Formula  Symmetry  System  Theory  Remark  Result  measured
USb2  P4/nmm  -  HSEsol  -  density of states within about 0.4 eV of the Fermi level 0.312 states/eV per atom; largest spin moment on one atom 2.042 μB  ordered moment = 1.9 μB (ZrSiS type, for U)
CdZnSr₄  P4/nmm  on the lattice of Ba4ZnCd  DFT-PBEsol  -  mean distance to the nearest neighbour 3.500 Å; mean distance from the Sr site to its first shell of neighbours 3.911 Å  -
C₁₈H₁₀Cl₂O₂S₂  P1̄  -  rVV10  -  calculated band gap 1.24 eV  optical gap = 2.08 eV (295 K, optical spectroscopy)
Al₃Ga₃In₂As₈  P3m1  -  PET-OMat-S (machine-learned potential)  without LO-TO splitting  highest zone-center phonon 352 cm⁻¹  -